First-principles data

Formula, Symmetry, System, Theory, Remark, Cell volume per atom [Å^3/atom], experiment
Al₆AsP₂Sb₃, "Cm, No. 8", +0.8% uniaxial deformation along [001], DFT (PBE), -, 25.8, -
FeNi₃Si₂ (iron nickel silicide), "P-3m1, No. 164", -, DFT (PBE), -, 11.0, -
LuYAl₂O₆ (lutetium yttrium aluminum oxide), "P4/mmm, No. 123", at 8 GPa, DFT (PBE), -, 9.7, -
ordered Ga₀.₅Al₀.₅P, "R3m, No. 160", -, PBEsol+D3(BJ), -, 20.1, -
HfNbO₄ (hafnium niobium oxide), "R-3m, No. 166", -, PET-OMat-S (machine-learned potential), -, 10.8, -
half-Heusler HfNiSn, F-43m, -1.5% uniaxial strain along [111], DFT-LDA, -, 17.8, unstrained HfNiSn (F-43m): volume 18.77 Å³/atom (diffraction)
Ga₂TiO₅ (gallium titanium oxide), "C2/c, No. 15", +0.8% uniaxial deformation along [010], GFN1-xTB (tight binding), -, 10.0, -
NaLiZnO₂ (sodium lithium zinc oxide), "I4mm, No. 107", at 7.5 GPa, DFT (PBEsol), -, 11.3, -
ordered Ge₀.₅Si₀.₅O₂, "I-4, No. 82", -, revPBE, -, 16.3, -
Zn5S2Se2Te, I4mm, -, DFT (PBEsol), -, 19.5, -
ordered Ge₀.₂₅Si₀.₇₅O₂, "C2, No. 5", -, rigid-ion Morse (force field), -, 14.5, -
HfO₂ (hafnium oxide), "P-3m1, No. 164", -, rev-vdW-DF2, -, 13.5, HfO2 (P21/c): volume 11.53 Å³/atom (diffraction)
Ca₃Sc₂N₄ (calcium scandium nitride), "C2/c, No. 15", -, DFT (PBE), -, 15.9, -
HgSnMgO3, Pmm2, at 12 GPa, MACE-MPA-0 (machine-learned potential), -, 12.8, -
TiMoSe₄ (titanium molybdenum selenide), "P-6m2, No. 187", +1.5% uniaxial deformation along [0001], GFN1-xTB (tight binding), doubtful: it relaxed to a cell whose proportions differ from the given one's by over 8%, 20.1, -
Sn4SSeTe2, Pmm2, -, PET-MAD-S 1.6 (machine-learned potential), -, 29.8, -
γ-MgH₂, -, -, r2SCAN meta-GGA, -, 9.8, MgH2 (P42/mnm): volume 10.27 Å³/atom (diffraction)
Ni, Fm-3m, -, DFT (PBEsol), -, 10.4, volume 10.94 Å³/atom (diffraction)
InCuO (indium copper oxide), "Cmme, No. 67", -, DFT-LDA, -, 16.2, -
YReRu₂Si₂ (yttrium rhenium ruthenium silicide), "Cmmm, No. 65", -1% uniaxial deformation along [100], DFT (PBE), -, 16.3, -
NaLiC2, C2/c, +0.75% biaxial strain in the (001) plane, MACE-MPA-0 (machine-learned potential), -, 14.7, -
B2 LaMg, Pm-3m, +0.5% biaxial strain in the (110) plane, PET-OMAD-S (machine-learned potential), -, 30.2, unstrained LaMg (Pm-3m): volume 31.17 Å³/atom (diffraction)
ordered Hf₀.₂₅Ti₀.₇₅O₂, "P2, No. 3", -2% uniaxial deformation along [001], DFT (PBEsol), -, 10.6, -
Al₄NAsSb₂, "R3m, No. 160", -, DFT-LDA, -, 22.0, -